Simulation summary

rhombohedral cadmium cyanamide (R-3m) by HSE06 -> volume 13.3 Å³/atom; vs experimental value: volume 13.10 Å³/atom (diffraction)